First-principles data

compound, symmetry, system, method, remark, volume [Å³/atom], expt.
tetragonal Br5 Cs2 In1, "P4/mmm, #123", -, SevenNet-l3i5 (machine-learned potential), -, 44.3, -
CsPbBr3, I4/mcm, -, LDA, -, 37.1, CsPbBr3 (Pnma): volume = 39.83 Å³/atom (diffraction)
Ti3CO8, P1, -, SevenNet-0 (machine-learned potential), -, 20.1, -
trigonal Ag1 Cs1 F6 Si1, "P312, #149", -, PBEsol, -, 18.9, -
rhombohedral As2 Cs3 Cu3, "R-3m, #166", -, HSE06, -, 31.1, -
tetragonal Ag1 Ge1 S4 Sc1, "I-4, #82", -, SOGGA, doubtful: it relaxed to a cell whose proportions differ from the given one's by over 8%, 23.6, -
tetragonal Nb1 Ru1 Ta2, "P4/mmm, #123", biaxially strained by -2.25% in the (100) plane, r2SCAN, -, 16.3, -
CrB-type ScSi, Cmcm, -, r2SCAN, -, 18.1, -
orthorhombic Mg2 O3 Zn1, "Immm, #71", -, SevenNet-l3i5 (machine-learned potential), -, 10.9, -
monoclinic As1 B4 N2 P1, "Pm, #6", under 1.5 GPa pressure, PBEsol, -, 8.9, -
GeSi6C, P3m1, +0.5% biaxial strain in the (0001) plane, r2SCAN, -, 18.1, -
trigonal As2 Ca1 O6, "P-31m, #162", -, PBEsol, -, 11.6, -
tetragonal Ag1 K1 Li1 Te4 V1, "I-4, #82", -, r²SCAN+SOC, -, 32.9, -
monoclinic Ni1 Si2 Sr1, "C2/m, #12", -, r2SCAN, -, 18.9, -
orthorhombic Ge2 Hf1 Mo1, "Imm2, #44", -, r2SCAN, -, 18.2, -
CaPtP, P-6m2, -, WC, -, 19.5, -
hexagonal Au1 C2 Cu1 V4, "P-6m2, #187", -, SOGGA11, -, 12.5, -
triclinic Ag2 S3 Se1 Si1 Sr1, "P1, #1", -, PBEsol, -, 21.9, -
CdI2-type HfSe2, -, biaxially strained by +1.5% in the (0001) plane, r²SCAN+rVV10, -, 25.8, -
tetragonal Al1 Ga1 P2, "P-4m2, #115", 2/2 superlattice, GFN1-xTB (tight binding), -, 21.9, -
Lu6Al2O, Fm-3m, -, PBEsol, -, 21.4, -
tetragonal Ba2 Ca6 La3 Sr1, "I4mm, #107", -, r2SCAN, -, 46.0, -
tetragonal Be1 Cu2 Se4 Si1, "I-42m, #121", -, PBEsol+U, -, 19.4, -
monoclinic Ag2 O7 P2, "C2/m, #12", -, HSE06, -, 13.0, -
Mo3WN2, Pmm2, -, PET-OMat-S (machine-learned potential), -, 12.1, -
tetragonal Ta1 Ti2 W3, "P4/mmm, #123", -, SCAN, -, 15.9, -
pyrochlore Lu2V2O7, -, -, PBEsol, -, 10.9, -
hexagonal Ba1 Sn1 Zn1, "P6_3/mmc, #194", -, r²SCAN+SOC, -, 31.7, volume = 31.37 Å³/atom (diffraction)
GaB2N2Sb, P3m1, -, LDA, -, 12.1, -
rhombohedral Pb2 S1 Te1, "R-3m, #166", under 2 GPa pressure, r²SCAN+rVV10, -, 28.9, -
tetragonal Fe2 Li1 P1 Si1, "I4mm, #107", -, r2SCAN, -, 13.0, -
monoclinic Mg2 O4 V1, "C2/m, #12", -, r2SCAN, -, 11.4, -